Compound; Symmetry; System; Theory; Remark; V/N [A^3/atom]; experiment
tetragonal Hf₂O₈SiTi; #119; +1.2% uniaxial strain along [110]; AM05; -; 11.4; -
Zr2Br5Cl3; P1; -1.2% biaxial strain in the (010) plane; PBE+D3(BJ); -; 30.2; -
orthorhombic Hf₂NbO₈Ti; #47; -; SevenNet-0 (machine-learned potential); -; 12.1; -
SiGe; C2/m; +0.75% biaxial strain in the (100) plane; GGA-PBE; -; 22.4; -
trigonal S; #152; -; GGA-PBEsol; -; 24.9; S (Fddd): volume = 25.76 Å³/atom (298 K, diffraction)
HfSSe; P3m1; -; PET-OMAD-S+D3(BJ) (machine-learned potential); -; 21.4; -
tetragonal BaTiO3; P4mm; +1% uniaxial strain along [100]; rigid-ion Morse (force field); doubtful; 12.9; unstrained BaTiO3 (P4mm): volume = 12.81 Å³/atom (298 K, diffraction)
Mn2OS; P-4m2; -; PET-OMat-S (machine-learned potential); -; 18.1; -
rhombohedral CdF₆Li₂Zn; #146; +1.6% uniaxial strain along [11-20]; WC; -; 11.1; -
orthorhombic C₃GePb₃Sn; #25; -; GGA-PBEsol; -; 20.4; -
orthorhombic CoCuNb; #74; -2.4% uniaxial strain along [001]; SevenNet-0 (machine-learned potential); -; 13.1; -
tetragonal C₂HfZr; #123; -2.4% uniaxial strain along [001]; GGA-PBEsol; -; 12.3; -